GGA-PBEsol gives Cl1 F6 Na3 Sn2 in R-3c a volume of 17 Å³/atom.
revTPSS predicts that As1 I1 Se1 in P21/c has a volume of 31 Å³/atom. Measurements on it find a volume of 30.09 Å³/atom (diffraction).
rev-vdW-DF2 predicts that chalcopyrite CdGeAs2 in I-42d has a volume of 26 Å³/atom.
SCAN predicts that dolomite CaMg(CO3)2 in R-3 has a volume of 11 Å³/atom. Experimentally, CaMg(CO3)2 (R-3) has a volume of 10.69 Å³/atom (diffraction).
BEEF-vdW predicts that orthorhombic Bi2S3 has a volume of 27 Å³/atom. In experiments on Bi2S3 (Pnma), the volume is 24.91 Å³/atom (diffraction).
DFT-LDA predicts that Mn2ZnAs2 in P-3m1 (remark: it relaxed far from the starting structure) has a volume of 15 Å³/atom. Experimentally, it has a volume of 19.13 Å³/atom (diffraction).
rev-vdW-DF2 gives Re4 Si7 in Cm a volume of 14 Å³/atom.
optB86b-vdW predicts that C2 Ca1 in I4/mmm has a volume of 16 Å³/atom. When C2 Ca1 (P-1) is measured, the volume is 16.32 Å³/atom (diffraction).
LAK predicts that Cr1 P4 in C2/c has a volume of 17 Å³/atom.
AM05 gives B1 GdAs a volume of 25 Å³/atom. Measurements on it find a volume of 25.08 Å³/atom (diffraction).
GGA-PBE predicts that Ca2 Cu1 O3 in Immm has a volume of 13 Å³/atom. When it is measured, the volume is 12.56 Å³/atom (diffraction).
LAK gives Os1 Se2 in Pa-3 a volume of 18 Å³/atom. In the lab, Os1 Se2 (Pa-3) shows a volume of 17.52 Å³/atom (diffraction).
SCAN predicts that Cl3 Hg1 Tl1 in Pnma has a volume of 28 Å³/atom.
LAK predicts that HgIn2Se4 in I-4 has a volume of 31 Å³/atom. Measurements on HgIn2Se4 (I-4) find a volume of 28.00 Å³/atom (diffraction).
HSE predicts that Sr2CuO2Cl2 in I4/mmm has a volume of 18 Å³/atom. As measured, Sr2CuO2Cl2 (I4/mmm) has a volume of 17.63 Å³/atom (diffraction).
HSE gives Ba2BiInSe5 in Cmc21 a volume of 31 Å³/atom. In the lab, it shows a volume of 30.29 Å³/atom (293 K, diffraction).